* Tl4HF3, sheet: DFT (PBE) height between the outermost atoms 3.143 Å, lattice constant a 5.402 Å, mean distance from F to its 5 nearest neighbours 2.708 Å, mean distance from H to its 5 nearest neighbours 2.675 Å
* In2ScN3 (space group Cmc21): HSEsol theoretical widest gap near the Fermi level 1.853 eV, theoretical gap between filled and empty levels 1.853 eV
* monoclinic TiSiN<sub>2</sub>O (space group No. 8): DFT (PBE) static permittivity 15
* 4H-Ag (space group P63/mmc), (0001) surface, 16.9 Å film: DFT (r2SCAN) density of states within about 0.2 eV of the Fermi level 0.280 states/eV per atom
* wurtzite AlSb (space group No. 186): HSE06@PBE theoretical smallest direct gap 1.589 eV; vs lab value: AlSb (phase not stated): smallest direct gap = 2.3 eV (0 K, at zone centre)
* Sc<sub>2</sub>MgS<sub>4</sub> thiospinel: DFT (PBEsol) volume 21 Å³/atom; vs lab value: volume = 21.43 Å³/atom (diffraction)
* wolframite-type ScNbO<sub>4</sub> (space group No. 13), (001) facet, 10.1 Å slab: hybrid DFT (HSE06) theoretical smallest direct gap 4.600 eV; vs lab value: bulk ScNbO4 (monoclinic wolframite-type, P2/c): band gap = 4.8 eV (powder, UV-vis diffuse reflectance)
* MnP-type NiSi (space group Pnma): DFT (PBE) lattice constant a 5.146 Å, lattice constant b 3.387 Å, lattice constant c 5.607 Å, density 5.898 g/cm³, mean distance to the nearest neighbour 2.287 Å, shortest distance between two atoms 2.287 Å; vs lab value: a = 5.175, b = 3.332, c = 5.609 Å (diffraction, on the paper's own axes), density = 5.92 g/cm³ (orthorhombic, theoretical density)
* monoclinic GaB<sub>5</sub>As<sub>6</sub> (space group No. 8), neutral arsenic-site vacancy (V<sub>As</sub>) (site 4 of 6), 36-atom supercell, referenced to the pure elements: DFT (r2SCAN) (remark: doubtful: it includes the strain energy of another functional's geometry) defect formation energy 5.0 eV
* triclinic Ta<sub>6</sub>NbSbN<sub>8</sub>O<sub>8</sub> (space group No. 1): DFT (r2SCAN) volume 14 Å³/atom
* trigonal HfSSe (space group No. 164): DFT (PBE) (remark: doubtful: it includes the strain energy of another functional's geometry) energy of formation -1.5 eV/atom
* tetragonal CaMoO<sub>4</sub> (space group No. 88): DFT (r2SCAN) (remark: doubtful: it includes the strain energy of another functional's geometry) energy of formation -2.8 eV/atom; vs lab value: formation enthalpy = -1541.4 kJ/mol (single crystal, 298 K)